tetragonal Hf₃ZrO₈ (hafnium zirconium oxide) in I-42m, No. 121; HSE; theoretical E_g^dir 6.19 eV; theoretical electronic band gap E_g with SOC included 6.16 eV
CuInSnS₄ thiospinel in Imma, No. 74; HSE; theoretical E_g^dir 1.53 eV [measured: CuInSnS4 (I-4): band gap = 1.4 eV (nanostructure, UV-vis absorption)]
Co2N in Pnnm; r²SCAN; B_0 198 GPa
LiLa2MoO6 in P21/c; HSE; Young's modulus calculated with HSE06 130 GPa; modulus of elasticity in shear 51 GPa; B 99.2 GPa; minimum single-crystal shear modulus G_min 31.3 GPa